CsTaSe₃ (P6₃/mmc, #194) by PBE → magnetization M 0.0 μ_B/atom
GeClF₃ (R3m, #160) by HSE06 → calculated Eg^dir 6.33 eV
ErOs3B2 (P6/mmm), interstitial H by r2SCAN (remark: 4f moments left out) → binding energy of a single interstitial H atom -0.02 eV, volume change on inserting one H atom 2.7 Å^3, change in total magnetization of the cell upon insertion of one H atom 0.00 μB
Pt2PdSi (I4/mcm) by r2SCAN → atomic volume 15 Å^3/atom
Na2SnCl6 (R-3) by r²SCAN+rVV10 → hole effective mass in the heaviest direction 8.73 m₀, energy separation to the next band at the valence band maximum 0.17 eV, smallest splitting between the lowest and next conduction bands near the conduction band minimum 3.38 eV, minimum splitting between the top two valence bands near the VBM 0.02 eV
ScIrBi (I4mm, #107) by r²SCAN+rVV10 → density 11.16 g/cm³, energy relative to competing phases 140 meV atom⁻¹, cohesive energy Ec 5.38 eV per atom, total density of states (TDOS) at EF 0.26 per eV per atom
Ba₂V₂O₇ (P1̄, #2) by HSE06 → calculated Eg^dir 5.18 eV; vs experiment: band gap 3.09 eV (powder, UV-visible absorption edge)
SrNi₃ (R3̄m, #166), Hᵢ by r2SCAN → binding energy of a single interstitial H atom 0.56 eV, volume change on inserting one H atom 3.4 Å^3, change in total magnetization of the cell upon insertion of one H atom -0.32 μB
Rb₂SiS₃ (C2/m, #12), P_S by r²SCAN+rVV10, against HSE06's band edges → donor energy level below the bottom of the conduction band 2.84 eV, acceptor ionization energy of the dopant 1.80 eV, deepest defect energy level (above the VBM or below the CBM, whichever is closer) 1.80 eV
CrFeP₂ (P2₁/m, #11) by r2SCAN → highest magnetic moment on any atom 1.82 μB, volume magnetization μ0M 0.00 T, magnitude of the spin polarisation P at the Fermi energy 0.0 %, energy gain of the FM state over the most stable alternative spin configuration -23 meV per magnetic atom
LaNiAl (C2/m, #12) by r2SCAN → calculated band gap 0.0 eV; vs experiment: LaNiAl (phase not stated): band gap 0 eV (a metal, no gap)
BeAl₂S₄ (Fd3̄m, #227) by HSE06 → calculated band gap 3.2 eV
BaTh₂N₃ (P3̄m1, #164) by PBE → atomic volume 19 Å^3/atom
MgBe₂N₂ (Pnma, #62) by HSE06 → calculated Eg^dir 5.32 eV
K₂PdF₄ (I4/mmm, #139) by HSE06 → calculated Eg^dir 4.51 eV
L1₂-ordered Pd₃Ag by r2SCAN → density 11.48 g/cm³, energy relative to competing phases 10 meV atom⁻¹, cohesive energy Ec 3.82 eV per atom, total density of states (TDOS) at EF 0.96 per eV per atom